DFT results

Within HSE06@PBE, a sheet of Sn2SSe is found to have a calculated band-gap energy of 1.35 eV. Experimentally, Zn3WN4 (Pmn21) has a band gap of 4.0 eV (powder, diffuse reflectance). Zn3WN4 (Pm) was studied in HSE06@PBE, where its calculated band-gap energy equals 1.73 eV. InBNP (P3m1) was studied in SCAN (remark: doubtful: the gap is so narrow that the bands may be crossed or inverted), where its calculated band-gap energy equals 0.08 eV. Within HSE06@PBE, InGa6AlN8 (P-42m) (-2.4% equibiaxial strain in (001)) is found to have a calculated band-gap energy of 2.63 eV. Al3BAs4 (P-43m) was studied in GW (G0W0@PBE), where its calculated band-gap energy equals 1.07 eV. SrH4O3 (Pmc2_1) (+1.6% equibiaxial strain in (100)) was studied in HSE06@PBE, where its calculated band-gap energy equals 6.23 eV. Ge2SbGaS5 (P3m1) was studied in HSE06 hybrid DFT, where its calculated band-gap energy equals 0.58 eV. Within AM05, MgSc2Ga2 (P4/mbm) (+1.5% equibiaxial strain in (001)) is found to have a calculated band-gap energy of 0.00 eV. Measurements on In0.5Al0.5P (zincblende random alloy, F-43m) find a smallest direct gap of 2.6 eV (film, low-temperature optical absorption). ordered In0.5Al0.5P (P3m1) was studied in HSE06@PBE, where its calculated band-gap energy equals 2.15 eV. Within DFT (PBEsol), magnesium indate (MgIn2O4) (Fd-3m) (cell parameters taken from MgRh2O4) is found to have a calculated band-gap energy of 2.60 eV. neodymium oxide bromide (NdOBr) (Cmme) was studied in HSE06 hybrid DFT, where its calculated band-gap energy equals 4.51 eV. ordered Zr0.5Hf0.5O2 (P-4m2) (+2% equibiaxial strain in (001)) was studied in DFT (PBE), where its calculated band-gap energy equals 3.87 eV. ReWTe4 (P-6m2) was studied in DFT (PBE), where its calculated band-gap energy equals 0.00 eV. HfNi2Si2 (I4/mmm) (-1% equibiaxial strain in (001)) was studied in DFT (PBEsol), where its calculated band-gap energy equals 0.00 eV. W2MoSi6 (C222) ((001) biaxial strain, ε∥ = +2.4%, ε⊥ = 0) was studied in DFT (PBEsol), where its calculated band-gap energy equals 0.00 eV. Pt3Si3BC (Amm2) was studied in DFT (PBE), where its calculated band-gap energy equals 0.00 eV.